DFT results

VASP (PBEsol) predicts that H in Cu with 8 ppm Ti at 160 °C has an energy barrier to migration of 0.410 eV, a binding energy of the trapping center of 0.100 eV, a log10(D_app [m²/s]) of -11.09 and a log₁₀ Φ (Φ in mol·m⁻¹·s⁻¹·Pa^−0.5) of -14.62.

a learned potential, on a structure that the potential relaxed and DFT didn't predicts that Tl2MoO6 (Fmm2) has a volume after relaxation with a machine-learning interatomic potential instead of DFT of 15.42 Å³ per atom, a MLIP formation energy (MLIP-relaxed structure, no DFT relaxation) of -1.207 eV per atom and a MLIP energy above competing phases (MLIP-relaxed structure, no DFT relaxation) of 120 meV atom⁻¹.

r²SCAN gives AcPtGa (P-62m) a density of 11.55 g/cc, an energy above the lowest-energy combination of other phases of 39 meV atom⁻¹, a cohesive energy of 5.04 eV per atom and a density of states at the Fermi energy of 0.55 per eV per atom.

GGA-PBE predicts that an interstitial H atom in tetrataenite (FeNi) has an interstitial hydrogen binding energy of -0.09 eV, a relaxation volume of one H interstitial of 2.0 Å^3, a net spin moment change of the simulation cell after inserting one hydrogen atom of 0.01 μB and a total moment difference M_tot(host) − M_tot(host + one H atom) of -0.01 μB.

r²SCAN predicts that rhombohedral Ni4Ga3Ge (R3) has an average volume per atom of 12.3 Å³ per atom.

r²SCAN gives Si: silicon with 2 C added and 4 Si removed, in charge state −2, structure 3c7b0e a total energy change from the initial state of -2.38 eV.

r²SCAN gives orthorhombic Ta3N5 an average volume per atom of 12.8 Å³ per atom. Experimentally, Ta3N5 (Cmcm) has a volume of 12.82 Å³/atom (diffraction).

VASP (PBEsol with hybrid band edges) gives GaSb, doped with 10^19.27 cm⁻³ Zn, grown at 400 °C with anion share 0.65 a common logarithm of the number of holes per cubic centimeter of 19.27, a common logarithm of the compensating charge per cubic centimetre of 13.66, a log₁₀ of the solubility C_sol in cm⁻³ of 20.04 and a dopant supersaturation of -0.276 eV.

RPBE gives orthorhombic Tb3Cu4Sn4 (011) (Immm) an E_ad of C using RPBE of 3.23 eV.

r2SCAN+rVV10 predicts that rhombohedral NaMgCl3 (01-12) (R-3) has a surface energy per unit area of 0.32 J/m^2.

Our DFT code (r2SCAN) predicts that germanium–silicon with 35% silicon content, doped with gallium to 10^20.12 atoms/cm³ and tin to 10^20 atoms/cm³ and grown at 550 °C in a hydrogen ambient of 10^0 bar (remark: in holes, at the solubility limit) has a doping limit in cm⁻³ (log10) of 20.47.

r²SCAN gives orthorhombic Mg2Cu (011) (Fddd) a surface energy per unit area of 1.03 J/m^2.

HSE predicts that cubic IrAsSe (P2_13) has a calculated smallest direct band-gap energy E_g,dir of 2.55 eV.

r²SCAN predicts that tetragonal BaPbP (110) (P4/nmm) has a surface energy per unit area of 0.34 J/m^2.

r²SCAN predicts that monoclinic LaCuAs2 (C2/m) has an average volume per atom of 21.0 Å³ per atom.

r²SCAN predicts that orthorhombic La3Au2Si2 (001) (Immm) has an E_vac − E_F of 2.35 eV.